Calculated properties

Ga₃PAs₂ [I4̄m2]
functional: HSEsol
calculated energy band gap: 1.38 eV

B2 PbSe
functional: LDA
cell volume per atom: 24.6 Å³ per atom
measured: PbSe (Fm-3m): volume = 28.45 Å³/atom (120 K, diffraction)

CSiO4 [Cmmm]
functional: PBE
cell volume per atom: 8.3 Å³ per atom

TaVO₅ (tantalum vanadium oxide) [I4mm]
functional: PET-OMat-S (machine-learned potential)
cell volume per atom: 17.6 Å³ per atom
measured: TaVO5 (Pnma): volume = 16.19 Å³/atom (diffraction)

WMoS₄ (tungsten molybdenum sulfide) [P6̄m2], uniaxial strain ε = -2% along [112̄0]
functional: PET-OMAD-S+D3(BJ) (machine-learned potential)
lowest optical phonon frequency at Γ (imaginary shown as negative): 35.16 cm^-1

PtNi₂ intermetallic [I4/mmm]
functional: LDA
cell volume per atom: 11.8 Å³ per atom

Li₂Mn₃NbO₈ (lithium manganese niobium oxide) [Cc]
functional: r2SCAN
maximum local spin moment: 3.720 μB

InGa₂AlSb₄ (indium gallium aluminum antimonide) [Cm]
functional: PBE
heat of formation: -0.13 eV/atom

Al₂SeS [R3m], +1.2% (0001) biaxial strain
functional: PBE+D3(BJ)
CBM effective mass: 0.48 m_0

HfTaCN [P3m1]
functional: rev-vdW-DF2
DOS near EF (about ±0.2 eV): 0.191 states/eV per atom
⟨vF⟩: 5.230 10⁵ m/s

HfSn₃O₈ (hafnium tin oxide) [Pmmm], under 4.5 GPa
functional: r2SCAN
calculated minimum direct energy gap: 1.757 eV

Pb₄SSeTe₂ [Pmm2], +0.8% (001) biaxial strain
functional: r2SCAN
reciprocal of the direction-averaged inverse hole effective mass: 0.136 m_0

CuHFCl [R3m], +1% biaxial strain in the (0001) plane
functional: r2SCAN+D4
total energy per atom referenced to zero strain: 0.993 meV/atom
average in-plane normal stress (+ tensile, − compressive): 0.930 GPa

SrCa₂CrBi₃ intermetallic [Cmce]
functional: PBE
cell volume per atom: 34.0 Å³ per atom

GeSiC₂ [R3m], +1% (112̄0) biaxial strain
functional: PBEsol
calculated minimum direct energy gap: 2.541 eV

RhCoAu₂ intermetallic [C2/m]
functional: PBEsol
magnetic moment: 0.62 μ_B/atom

Si₇C₃Ge₄ [R3m], -2% (0001) biaxial strain
functional: PBE
DOS near EF (about ±0.4 eV): 0.170 states/eV per atom
average in-plane normal stress (+ tensile, − compressive): -2.995 GPa

SnO (tin oxide) [Pmn2₁], uniaxial strain ε = -1% along [001]
functional: PBEsol+D3(BJ)
remark: doubtful: it relaxed to a cell whose proportions differ from the given one's by over 8%
lowest optical phonon frequency at Γ (imaginary shown as negative): 81.42 cm^-1

Fe₃Co₂ intermetallic [C2/m]
functional: EAM (force field)
lowest optical phonon frequency at Γ (imaginary shown as negative): 177.7 cm^-1

HfZr₂Se₆ (hafnium zirconium selenide) [P3̄m1], under 2 GPa
functional: PBE
remark: doubtful
DOS near EF (about ±0.2 eV): 0.392 states/eV per atom

In₄GaSb₅ (indium gallium antimonide) [Imm2]
functional: PBEsol
heat of formation: -0.08 eV/atom

TaW6Mo [R-3m], +2.25% shear strain between [0001] and [1-100]
functional: r2SCAN
mean nearest-neighbour distance: 2.731 Å
minimum distance from W to its nearest neighbors: 2.727 Å
longest W–X distance (X = first-shell neighbor): 2.788 Å

FeNiP₂Br₂ [Pm], under 6 GPa
functional: PBEsol
cell volume per atom: 15.6 Å³ per atom

PbNi₃SnS₂ (lead nickel tin sulfide) [R3̄m]
functional: SevenNet-l3i5 (machine-learned potential)
cell volume per atom: 17.5 Å³ per atom

MgZn3O4 [I-42m], -1.5% biaxial strain in the (100) plane
functional: rigid-ion Morse (force field)
remark: without LO-TO splitting
highest-frequency Γ mode without LO–TO splitting: 625 cm^-1

γ-P₃N₅, +2.4% (001) biaxial strain
functional: PBEsol
remark: without LO-TO splitting
highest-frequency Γ mode without LO–TO splitting: 1142 cm^-1

SiSn [P3m1]
functional: SevenNet-l3i5 (machine-learned potential)
heat of formation: 0.17 eV/atom

PtS (platinum sulfide) [P4₂/mmc]
functional: PET-OMat-S (machine-learned potential)
lowest optical phonon frequency at Γ (imaginary shown as negative): 106.4 cm^-1

KCaCO₃F [P6̄m2], +2% biaxial strain parallel to (0001), zero out-of-plane strain
functional: revTPSS
calculated minimum direct energy gap: 4.740 eV

Nb3Si [Pm-3n], on the lattice of Mo3Si
functional: PBE
calculated energy band gap: 0.00 eV
measured: unstrained Nb3Si (Pm-3n): band gap = 0 eV (a metal, no gap)

tetragonal zircon BiVO₄ [I4₁/amd], uniaxial strain ε = -1.2% along [110]
functional: PBE
cell volume per atom: 14.7 Å³ per atom
measured: unstrained BiVO4 (I41/amd): volume = 14.63 Å³/atom (diffraction)

Mg2CdZnO4 [R3m], at 3 GPa
functional: PBE
calculated minimum direct energy gap: 1.425 eV